DFT results

CuBC4N4 in P-43m, Ga substituting for B, 1 in 4 / r2SCAN-L / theoretical max. energy gap near EF: 3.163 eV / theoretical E_LUMO − E_HOMO: 3.163 eV
HgZn2SSe2 in P3m1 / r2SCAN50 / theoretical max. energy gap near EF: 3.357 eV / theoretical E_LUMO − E_HOMO: 3.357 eV
Pb2CdS3 in P-3m1, Te_{S} defect (next to 3 Cd and 3 Pb), 1/27 substitution / MS0 / theoretical max. energy gap near EF: 0.942 eV / theoretical E_LUMO − E_HOMO: 0.942 eV
KBaHgSb in F-43m, neutral Ba vacancy, 32-atom cell / HSE06 / theoretical max. energy gap near EF: 0.364 eV
Pb6SSe4Te in P1 / HSE06 / theoretical max. energy gap near EF: 0.895 eV / theoretical E_LUMO − E_HOMO: 0.895 eV
In6AlP6As in R3m / r2SCAN / theoretical max. energy gap near EF: 0.904 eV / theoretical E_LUMO − E_HOMO: 0.904 eV
AgNCO in P2_1/m, Li_{Ag} defect, dopant: Li, 12.5% / HSE06+D3 / theoretical max. energy gap near EF: 4.536 eV / theoretical E_LUMO − E_HOMO: 4.536 eV
Zr2Pt2GaBi in I-42d, Tl_{Ga} defect, 1/4 substitution / RS-DDH / theoretical max. energy gap near EF: 1.085 eV / theoretical E_LUMO − E_HOMO: 1.085 eV
Gd3CoAlS7 in P63, neutral Co-on-Gd antisite, 24-atom cell / HISS / theoretical max. energy gap near EF: 2.097 eV / theoretical E_LUMO − E_HOMO: 2.097 eV / net μ_spin per cell: 37 μB / largest local magnetic moment (spin contribution): 7.028 μB
TiSn4S10 in P-3m1, neutral Ti_{i} defect, periodic cell with 45 atoms / HSE06+D3(BJ) / theoretical max. energy gap near EF: 0.744 eV / theoretical E_LUMO − E_HOMO: 0.000 eV
Rb2TeO4 in I4/mmm, F substituting for O (next to 2 Te), 1 in 20 / HSE06 (remark: doubtful: the cell isn't fully relaxed) / theoretical max. energy gap near EF: 2.520 eV / theoretical E_LUMO − E_HOMO: 0.000 eV
Cd2Zn4S3Se3 in Pm, In_{Zn} defect (site 1 of 4), 1/8 substitution / HSE06 / theoretical max. energy gap near EF: 1.664 eV / theoretical E_LUMO − E_HOMO: 0.000 eV
La3YSc2O9 in Cm, N_{O} defect (site 3 of 9), 1/27 substitution / r2SCAN / theoretical max. energy gap near EF: 1.984 eV / theoretical E_LUMO − E_HOMO: 1.430 eV
ScGa3Al3N7 in Cm, S_{N} defect (site 3 of 7), 1/21 substitution / r2SCAN+D3(BJ) / theoretical max. energy gap near EF: 2.415 eV / theoretical E_LUMO − E_HOMO: 0.362 eV
Ga5AlAs3Sb3 in Pm / HSE06 / theoretical max. energy gap near EF: 0.289 eV / theoretical E_LUMO − E_HOMO: 0.289 eV
RbBS3 in P21/c / r2SCANh / theoretical max. energy gap near EF: 3.425 eV / theoretical E_LUMO − E_HOMO: 3.425 eV
Ca8AuBi5 in I-4, neutral Bi-on-Ca antisite (site 2 of 2), 28-atom cell / DD-r2SCANH (remark: doubtful) / theoretical max. energy gap near EF: 0.590 eV / theoretical E_LUMO − E_HOMO: 0.590 eV
BaCu2O2 in I4_1/amd, H_{O} defect, dopant: H, 25% / r2SCAN+D4 / theoretical max. energy gap near EF: 1.462 eV / theoretical E_LUMO − E_HOMO: 0.000 eV
CuSiO3 in Pmma, Sn_{Si} defect, dopant: Sn, 12.5% / r2SCAN+rVV10 (remark: not the ground state; doubtful) / theoretical max. energy gap near EF: 1.158 eV; vs experimental value: undoped CuSiO3 (dehydrated dioptase, R-3): band gap = 3.52 eV (powder, 300 K, UV-VIS reflectance)
2H-GaP, Al_{Ga} defect, 1/24 substitution / LDA / theoretical max. energy gap near EF: 1.219 eV / theoretical E_LUMO − E_HOMO: 1.219 eV; vs experimental value: GaP (wurtzite, P63mc): band gap = 2.13 eV (nanostructure, 4 K)
delafossite YCuO2 in R-3m, Al substituting for Cu, 1 in 7 / HSE06 / theoretical max. energy gap near EF: 2.155 eV / theoretical E_LUMO − E_HOMO: 2.155 eV; vs experimental value: undoped YCuO2 (phase not stated): optical gap = 3.5 eV
ordered Sc0.5In0.5N in R3m / HSE12s / theoretical max. energy gap near EF: 2.022 eV / theoretical E_LUMO − E_HOMO: 2.022 eV
β-Li3TaO4 in C2/c / evGW@r2SCAN / theoretical max. energy gap near EF: 7.585 eV / theoretical E_LUMO − E_HOMO: 7.585 eV; vs experimental value: smallest direct gap = 4.85 eV (diffuse reflectance)
CsPb2Cl5 in Immm / PBEsol / theoretical max. energy gap near EF: 3.237 eV / theoretical E_LUMO − E_HOMO: 3.237 eV; vs experimental value: CsPb2Cl5 (tetragonal layered, I4/mcm): optical gap = 4.27 eV (optical absorption)
BeAg2SiSe4 in I-4, Co_{Ag} defect (site 1 of 2), 1/10 substitution / BEEF-vdW / theoretical max. energy gap near EF: 0.529 eV / theoretical E_LUMO − E_HOMO: 0.000 eV
ordered Ga0.75Al0.25P0.5As0.5 in P-4m2, Be_{Al} defect, 1/4 substitution / mBEEF / theoretical max. energy gap near EF: 1.727 eV / theoretical E_LUMO − E_HOMO: 0.000 eV
LaY3O6 in R3, Sr substituting for La, 1 in 4 / HSE06 / theoretical max. energy gap near EF: 5.610 eV / theoretical E_LUMO − E_HOMO: 0.000 eV / net μ_spin per cell: 1 μB / largest local magnetic moment (spin contribution): 0.129 μB
CsYbCl3 in R-3m, Rb_{Cs} defect, 1/7 substitution / HSE06 / theoretical max. energy gap near EF: 2.985 eV / theoretical E_LUMO − E_HOMO: 2.985 eV
Li4SrBi2 in R-3m, neutral Li vacancy (6-fold site), 49-atom cell / r2SCAN / theoretical max. energy gap near EF: 0.919 eV / theoretical E_LUMO − E_HOMO: 0.000 eV
Cu2CdSiSe4 in I-42m / PBEsol / theoretical max. energy gap near EF: 0.345 eV / theoretical E_LUMO − E_HOMO: 0.345 eV
chalcopyrite LiAlTe2 / HISS / theoretical max. energy gap near EF: 3.354 eV / theoretical E_LUMO − E_HOMO: 3.354 eV
ordered Ge0.2Si0.8C in C2 / PBEsol / theoretical max. energy gap near EF: 0.665 eV / theoretical E_LUMO − E_HOMO: 0.665 eV